When PbSnSeS (C2) is calculated with WC, the theoretical band-gap energy is 0.00 eV. When Hf2TiZrO8 (P-42m) is calculated with DFT-HSE06, the theoretical band-gap energy is 5.09 eV. We ran HSE06@PBE on the (010) surface of HfZrO4 (Pmmn) (3.6 Å film) and found that its theoretical band-gap energy is 5.50 eV. We ran DFT-PBE on the (11-20) surface of Ga3P2Sb (P3m1) (4.0 Å film) and found that its theoretical band-gap energy is 1.64 eV. In experiments on Ga3P2Sb (alloy, F-43m), the band gap is 1.65 eV (film). When an ordered Cd0.5Zn0.5S(11-20) slab (P3m1) (d_slab = 8.0 Å) is calculated with DFT (LDA), the theoretical band-gap energy is 1.91 eV. We ran HSE06@PBE on Sb8TeSe4S7 (Pm) and found that its theoretical band-gap energy is 1.19 eV. We ran HSE06@PBE on ordered Sn0.5Si0.5O2 (I41/amd) and found that its theoretical band-gap energy is 3.72 eV. When a two-dimensional (2D) nanosheet of AlP is calculated with DFT-HSE06, the theoretical band-gap energy is 3.23 eV.